DFT results

ZnAl2O4 [Fd-3m], on the lattice of ZnGa2O4; SevenNet-l3i5 (machine-learned potential); longitudinal speed of sound in a polycrystal 7.675 km/s; transverse speed of sound in a polycrystal 4.537 km/s; elastic Debye temperature 676.8 K
NbP [Fm$\bar{3}$m, no. 225]; MACE-MPA-0 (machine-learned potential); longitudinal speed of sound in a polycrystal 5.962 km/s; transverse speed of sound in a polycrystal 3.376 km/s; elastic Debye temperature 451.3 K
PdSb$_3$ [Im$\bar{3}$, no. 204]; SevenNet-0 (machine-learned potential); longitudinal speed of sound in a polycrystal 3.330 km/s; transverse speed of sound in a polycrystal 1.301 km/s; elastic Debye temperature 146.3 K
wurtzite SiGe [P63mc]; r2SCAN; longitudinal speed of sound in a polycrystal 6.605 km/s; transverse speed of sound in a polycrystal 4.024 km/s; elastic Debye temperature 476.7 K
half-Heusler MgCuSn; PET-OMat-S (machine-learned potential); longitudinal speed of sound in a polycrystal 4.375 km/s; transverse speed of sound in a polycrystal 2.297 km/s; elastic Debye temperature 280.9 K
rock-salt ZnTe [Fm-3m]; LDA; longitudinal speed of sound in a polycrystal 3.834 km/s; transverse speed of sound in a polycrystal 1.945 km/s; elastic Debye temperature 230.6 K; vs expt.: ZnTe (F-43m): longitudinal speed of sound 3.8 km/s (298 K); ZnTe (zincblende, F-43m): Debye temperature 223 K (from elastic constants, low-temperature limit)
CsCl-type RhIn [Pm$\bar{3}$m, no. 221]; MACE-MPA-0 (machine-learned potential); longitudinal speed of sound in a polycrystal 4.385 km/s; transverse speed of sound in a polycrystal 2.096 km/s; elastic Debye temperature 273.0 K
Sn$_5$Si$_3$ [P$\bar{4}$3m, no. 215], fixed Sn$_5$Ge$_3$ cell; MACE-MPA-0 (machine-learned potential); longitudinal speed of sound in a polycrystal 3.774 km/s; transverse speed of sound in a polycrystal 1.995 km/s; elastic Debye temperature 212.7 K
SmY [P6$_3$/mmc, no. 194]; PBEsol (remark: not the ground state); longitudinal speed of sound in a polycrystal 2.931 km/s; transverse speed of sound in a polycrystal 1.725 km/s; elastic Debye temperature 178.9 K
rock-salt GaAs [Fm-3m]; MACE-MPA-0 (machine-learned potential); longitudinal speed of sound in a polycrystal 4.382 km/s; transverse speed of sound in a polycrystal 2.364 km/s; elastic Debye temperature 294.7 K; vs expt.: GaAs (F-43m): longitudinal speed of sound 5.15 km/s (acoustic velocity for backward Brillouin scattering), transverse speed of sound 3.35 km/s (300 K), Debye temperature 345 K (calorimetric, low-temperature T^3 limit of the heat capacity)
SrSnO$_3$ [Pm$\bar{3}$m, no. 221], fixed SrTiO$_3$ cell; PET-OMAD-S (machine-learned potential); longitudinal speed of sound in a polycrystal 7.815 km/s; transverse speed of sound in a polycrystal 4.210 km/s; elastic Debye temperature 615.1 K
Au$_3$Cu [Pm$\bar{3}$m, no. 221]; PET-OMAD-S (machine-learned potential); longitudinal speed of sound in a polycrystal 3.414 km/s; transverse speed of sound in a polycrystal 1.410 km/s; elastic Debye temperature 190.0 K
Ba$_2$GdSbO$_6$ double perovskite; MACE-MPA-0+D3(BJ) (machine-learned potential); longitudinal speed of sound in a polycrystal 5.696 km/s; transverse speed of sound in a polycrystal 3.261 km/s; elastic Debye temperature 433.2 K
Ti [P6/mmm, no. 191]; PBEsol; longitudinal speed of sound in a polycrystal 6.508 km/s; transverse speed of sound in a polycrystal 3.643 km/s; elastic Debye temperature 475.2 K; vs expt.: Ti (P63/mmc): longitudinal speed of sound 6070 m/s (298 K), transverse speed of sound 3.165 km/s (polycrystal, 298 K, ultrasonic), Debye temperature 420 K (low-temperature value)
Cu3Au-type TiZn$_3$; PET-OMAD-S (machine-learned potential); longitudinal speed of sound in a polycrystal 4.719 km/s; transverse speed of sound in a polycrystal 2.639 km/s; elastic Debye temperature 360.3 K
rock-salt InN [Fm$\bar{3}$m, no. 225]; GFN1-xTB (tight binding); longitudinal speed of sound in a polycrystal 5.444 km/s; transverse speed of sound in a polycrystal 3.115 km/s; elastic Debye temperature 423.8 K; vs expt.: InN (P63mc): Debye temperature 660 K (calorimetric, fit over narrow temperature range, heat capacity Debye fit)